First-principles data

Compound; Symmetry; Case; Theory; Remark; Result; observed
TaSbO4F2; I-42m; -; PBEsol; -; cell volume per atom 14.9 Å³ per atom; -
Hf3ZrSSe7; Cm; 2D form, 2 layers; rev-vdW-DF2; -; E_vac − E_VBM 5.69 eV; -
α-KHF2; I4/mcm; (100) surface, 8.2 Å film; r²SCAN; -; "film thickness (nucleus to nucleus) 7.057 Å; shortest interatomic distance d_min 1.068 Å"; -
ReSTe; I-4m2; neutral Re_i center, 24-atom cell; PBEsol; -; maximum displacement of a host atom from its unrelaxed position 0.789 Å; -
TiSnS3Te; P3m1; -; LDA; doubtful; D(E) averaged from about 0.4 eV below to about 0.4 eV above EF 0.220 states/eV per atom; -
Cs2SnI6; Fm-3m; (111) surface, 20.9 Å film; LAK; -; E_vac − E_VBM 5.98 eV; Cs2SnI6 (Fm-3m): ionisation energy = 5.94 eV (powder, 300 K, UPS)
AuFeTe2(10-10); P-3m1; 3.6 Å film; PW91; doubtful; WF 4.38 eV; -
chalcopyrite magnesium silicon arsenide(110); -; 8.4 Å film; CHGNet 0.3.0+D3(BJ) (machine-learned potential); -; γ_surf 0.67 J m⁻²; -
TiW(010); Cmmm; 11.4 Å film; PBE; -; WF 4.56 eV; -
CuPt-ordered In2AsSb; R3m; Te substituting for Sb, 1 in 7; r²SCAN; -; "lattice constant a 4.509 Å; unit cell dimension c 21.97 Å; average of the 4 shortest interatomic distances from the doping site 2.924 Å; change in cell volume per atom 1.214 %"; -
HfTiB4; P6/mmm; Ag substituting for Ti, 1 in 4; LDA; doubtful: it includes the strain energy of another functional's geometry; energy of substitution 6.75 eV; -
Cu4InGaAl2O8; P2/m; -; MACE-MPA-0+D3(BJ) (machine-learned potential); -; cell volume per atom 11.3 Å³ per atom; -